Crystal, Space group, Theory, Result, observed
Al7P3Sb4, C2, PET-OMat-S (machine-learned potential), G_Hill 35.24 GPa; E_VRH 88.64 GPa; highest Γ-point phonon frequency of the simulation cell 403.7 cm^-1, -
InGa3Al2P2As4, P1, PET-MAD-S 1.6 (machine-learned potential), G_Hill 39.73 GPa; E_VRH 99.63 GPa; highest Γ-point phonon frequency of the simulation cell 404.6 cm^-1; excess enthalpy over a mechanical mixture of Cm In2AlPAs2 and Cm Ga2AlPAs2 6.710 meV atom⁻¹, -
PdNiSi2, Pmn2_1, PET-OMat-S (machine-learned potential), G_Hill 55.54 GPa; E_VRH 148.3 GPa; Voigt-Reuss-Hill Poisson ratio ν_VRH 0.335; polycrystalline longitudinal elastic wave velocity vl 5.767 km/s; polycrystalline shear wave velocity 2.871 km/s; Debye temperature from elastic wave velocities 401.5 K, -
Zr4CN3, Pm-3m, r2SCAN, G_Hill 166.9 GPa; E_VRH 411.5 GPa; excess enthalpy over a mechanical mixture of Fm-3m ZrN and Fm-3m ZrC -32.69 meV atom⁻¹, -
Sn2SSe3, P21/m, PET-OMat-S+D3(BJ) (machine-learned potential), G_Hill 19.01 GPa; E_VRH 48.75 GPa; Voigt-Reuss-Hill Poisson ratio ν_VRH 0.282, -
Y3BiCl12, Im-3m, PET-MAD-S 1.6 (machine-learned potential), G_Hill 14.16 GPa; E_VRH 37.80 GPa; highest Γ-point phonon frequency of the simulation cell 335.1 cm^-1; Voigt-Reuss-Hill Poisson ratio ν_VRH 0.335, -
chalcopyrite MgSiP2, I-42d, LDA, G_Hill 35.64 GPa; E_VRH 92.79 GPa; elastic stiffness constant C11 126.3 GPa; elastic stiffness constant C12 53.30 GPa; elastic stiffness constant C13 66.23 GPa; elastic stiffness constant C33 86.39 GPa, -
ordered Al4Sb1.5As1.5Bi, Fmm2, PET-OMAD-S (machine-learned potential), G_Hill 27.98 GPa; E_VRH 71.44 GPa; highest Γ-point phonon frequency of the simulation cell 344.4 cm^-1; excess enthalpy over a mechanical mixture of P-4m2 Al4Sb3Bi and P-4m2 Al4As3Bi 13.96 meV atom⁻¹; Voigt-Reuss-Hill Poisson ratio ν_VRH 0.277; polycrystalline longitudinal elastic wave velocity vl 4.410 km/s, -
Ta3Ge2Si4, C222, PBE, G_Hill 128.0 GPa; E_VRH 308.1 GPa, -
LiZnP, F-43m, PBE, G_Hill 51.11 GPa; E_VRH 121.0 GPa; elastic stiffness constant C11 125.8 GPa; elastic stiffness constant C12 32.96 GPa; elastic stiffness constant C44 54.52 GPa; Voigt-Reuss-Hill Poisson ratio ν_VRH 0.184, -
InGaSeTe, R3m, PET-MAD-S 1.6+D3(BJ) (machine-learned potential), G_Hill 15.81 GPa; E_VRH 39.74 GPa; elastic stiffness constant C11 66.97 GPa; elastic stiffness constant C12 19.11 GPa; elastic stiffness constant C13 12.94 GPa; elastic stiffness constant C33 35.25 GPa, -
Li4Mg, C2/m, SevenNet-0 (machine-learned potential), G_Hill 7.96 GPa; E_VRH 20.85 GPa, "Li4Mg (alloy, Im-3m): shear modulus = 6.6 GPa (298 K, Hill average of elastic constants measured by nanoindentation), Young's modulus = 17.8 GPa (298 K, Hill average of elastic constants measured by nanoindentation)"
ordered Hf0.25Zr0.75SiS, I4mm, PET-MAD-S 1.6+D3(BJ) (machine-learned potential), G_Hill 87.88 GPa; E_VRH 214.8 GPa; highest Γ-point phonon frequency of the simulation cell 389.9 cm^-1; excess enthalpy over a mechanical mixture of P4/nmm ZrSiS and P4/nmm HfSiS -1.083 meV atom⁻¹; Voigt-Reuss-Hill Poisson ratio ν_VRH 0.222; polycrystalline longitudinal elastic wave velocity vl 6.542 km/s, -
Au3AsS3, R3c, PET-MAD-S 1.6 (machine-learned potential), G_Hill 9.82 GPa; E_VRH 26.46 GPa; elastic stiffness constant C11 40.20 GPa; elastic stiffness constant C12 18.24 GPa; elastic stiffness constant C13 26.32 GPa; elastic stiffness constant C33 38.64 GPa, -
Hf2Zr2CN3, R3m, PET-OMat-S (machine-learned potential), G_Hill 144.4 GPa; E_VRH 359.8 GPa; elastic stiffness constant C11 425.2 GPa; elastic stiffness constant C12 134.9 GPa; elastic stiffness constant C13 151.6 GPa; elastic stiffness constant C33 393.9 GPa, -
In2B3N5, Imm2, PET-OMAD-S (machine-learned potential), G_Hill 119.7 GPa; E_VRH 307.6 GPa; highest Γ-point phonon frequency of the simulation cell 967.0 cm^-1; Voigt-Reuss-Hill Poisson ratio ν_VRH 0.284; polycrystalline longitudinal elastic wave velocity vl 8.007 km/s; polycrystalline shear wave velocity 4.394 km/s, -
phenacite-type Ge3N4, -, SevenNet-l3i5 (machine-learned potential), G_Hill 72.70 GPa; E_VRH 190.3 GPa; elastic stiffness constant C11 262.3 GPa; elastic stiffness constant C12 136.6 GPa; elastic stiffness constant C13 85.37 GPa; elastic stiffness constant C33 359.2 GPa, "Ge3N4 (γ, spinel, Fd-3m): shear modulus = 141 GPa (nanoindentation)"
La12AlGaAs2, I4/mmm, PET-OMat-S (machine-learned potential), G_Hill 22.10 GPa; E_VRH 56.37 GPa; highest Γ-point phonon frequency of the simulation cell 169.6 cm^-1; excess enthalpy over a mechanical mixture of P4/mmm La6GaAs and P4/mmm La6AlAs 0.192 meV atom⁻¹, -
ordered Sr0.5Ca0.5TiO3, Fm-3m, PBEsol, G_Hill 114.7 GPa; E_VRH 286.0 GPa; Voigt-Reuss-Hill Poisson ratio ν_VRH 0.247; polycrystalline longitudinal elastic wave velocity vl 8.628 km/s; polycrystalline shear wave velocity 5.004 km/s; Debye temperature from elastic wave velocities 730.8 K, -
PtNiAl2, Pmn21, PET-OMat-S (machine-learned potential), G_Hill 49.02 GPa; E_VRH 132.4 GPa; Voigt-Reuss-Hill Poisson ratio ν_VRH 0.350; polycrystalline longitudinal elastic wave velocity vl 4.828 km/s; polycrystalline shear wave velocity 2.317 km/s; Debye temperature from elastic wave velocities 321.9 K, -
W4S5SeTe2, Cm, PET-OMat-S+D3(BJ) (machine-learned potential), G_Hill 36.80 GPa; E_VRH 90.99 GPa; Voigt-Reuss-Hill Poisson ratio ν_VRH 0.236, -
Si6C3Sn2Ge, Cm, PBE, G_Hill 69.23 GPa; E_VRH 168.3 GPa; highest Γ-point phonon frequency of the simulation cell 703.5 cm^-1; excess enthalpy over a mechanical mixture of R3m Si2CSn and R3m Si2CGe -3.908 meV atom⁻¹; Voigt-Reuss-Hill Poisson ratio ν_VRH 0.215; empirical Vickers hardness estimate 10.45 GPa, -
ilmenite NiTiO3, -, PBE, G_Hill 79.07 GPa; E_VRH 207.0 GPa; elastic stiffness constant C11 312.4 GPa; elastic stiffness constant C12 159.2 GPa; elastic stiffness constant C13 112.6 GPa; elastic stiffness constant C33 251.5 GPa, -
rock-salt NaF, -, MACE-MPA-0 (machine-learned potential), G_Hill 27.95 GPa; E_VRH 67.52 GPa; elastic stiffness constant C11 76.12 GPa; elastic stiffness constant C12 19.68 GPa; elastic stiffness constant C44 27.78 GPa; Voigt-Reuss-Hill Poisson ratio ν_VRH 0.208, "shear modulus = 31.4 GPa (298 K, ultrasonic pulse superposition), Young's modulus = 76 GPa, C11 = 94.5 GPa, C12 = 24 GPa (single crystal, 298 K, adiabatic), C44 = 28.22 GPa (NaCl type, single crystal, 300 K, adiabatic), Poisson's ratio = 0.24 (single crystal, 300 K, isotropic average of handbook single-crystal elastic constants)"
ordered K0.75Rb0.25NaTe, P-43m, PBEsol, G_Hill 5.43 GPa; E_VRH 14.70 GPa; excess enthalpy over a mechanical mixture of F-43m RbNaTe and F-43m KNaTe 1.062 meV atom⁻¹; Voigt-Reuss-Hill Poisson ratio ν_VRH 0.353; polycrystalline longitudinal elastic wave velocity vl 2.897 km/s; polycrystalline shear wave velocity 1.382 km/s, -
ordered Ba0.5Sr0.5Zr0.5Ti0.5O3, F-43m, MACE-MPA-0 (machine-learned potential), G_Hill 76.42 GPa; E_VRH 197.4 GPa; highest Γ-point phonon frequency of the simulation cell 773.0 cm^-1; Voigt-Reuss-Hill Poisson ratio ν_VRH 0.292; polycrystalline longitudinal elastic wave velocity vl 6.861 km/s; polycrystalline shear wave velocity 3.721 km/s, -
In2PSb, R3m, PET-OMAD-S (machine-learned potential), G_Hill 20.75 GPa; E_VRH 54.66 GPa; elastic stiffness constant C11 81.39 GPa; elastic stiffness constant C12 33.78 GPa; elastic stiffness constant C13 31.38 GPa; elastic stiffness constant C33 92.05 GPa, -
Cd9ZnHg2S12, Cm, Stillinger-Weber (force field), G_Hill 37.42 GPa; E_VRH 93.80 GPa; highest Γ-point phonon frequency of the simulation cell 412.6 cm^-1; excess enthalpy over a mechanical mixture of Cm Cd3ZnS4 and Cm Cd3HgS4 -0.877 meV atom⁻¹; Voigt-Reuss-Hill Poisson ratio ν_VRH 0.253; polycrystalline longitudinal elastic wave velocity vl 4.634 km/s, -
Sc2ZnSnO6, R3, PBEsol, G_Hill 64.04 GPa; E_VRH 170.6 GPa; elastic stiffness constant C11 285.4 GPa; elastic stiffness constant C12 152.3 GPa, -
Li4SnGe3N4O4, P1, MACE-MPA-0 (machine-learned potential), G_Hill 51.44 GPa; E_VRH 125.9 GPa; highest Γ-point phonon frequency of the simulation cell 732.9 cm^-1; excess enthalpy over a mechanical mixture of Pca21 LiSnNO and Pca21 LiGeNO 2.034 meV atom⁻¹; Voigt-Reuss-Hill Poisson ratio ν_VRH 0.224; polycrystalline longitudinal elastic wave velocity vl 5.857 km/s, -
ordered Na0.5Li0.5Ta0.75Nb0.25O3, R3, MACE-MPA-0 (machine-learned potential), G_Hill 63.34 GPa; E_VRH 157.2 GPa; elastic stiffness constant C11 191.0 GPa; elastic stiffness constant C12 46.29 GPa; elastic stiffness constant C13 58.85 GPa; elastic stiffness constant C33 200.9 GPa, -
InGa2Al2Sb5, R3m, PET-OMat-S (machine-learned potential), G_Hill 24.89 GPa; E_VRH 62.49 GPa; elastic stiffness constant C11 79.18 GPa; elastic stiffness constant C12 26.11 GPa; elastic stiffness constant C13 20.96 GPa; elastic stiffness constant C33 88.43 GPa, -